How well do first-principles methods describe AgAl (R-3m)?

Lattice constant a. Calculations give 2.959 Å with PBE and 2.915 Å with PBEsol. Experiment gives 2.975 Å (diffraction).

Volume. Calculations give 16.29 Å³/atom with PET-OMAD-S (machine-learned potential), 16.58 Å³/atom with PET-MAD-S 1.6 (machine-learned potential), 17.14 Å³/atom with CHGNet 0.3.0 (machine-learned potential), 16.29 Å³/atom with PBEsol, 16.91 Å³/atom with MACE-MPA-0 (machine-learned potential), 16.72 Å³/atom with EAM (force field), 17.13 Å³/atom with PW91, 17.06 Å³/atom with PET-OMat-S (machine-learned potential), 15.81 Å³/atom with LDA, 16.54 Å³/atom with r2SCAN and 17.04 Å³/atom with PBE. In the lab it is 17.18 Å³/atom (diffraction).

Lattice constant c. Calculations give 26.57 Å with PBEsol and 26.96 Å with PBE. In the lab it is 26.884 Å (diffraction).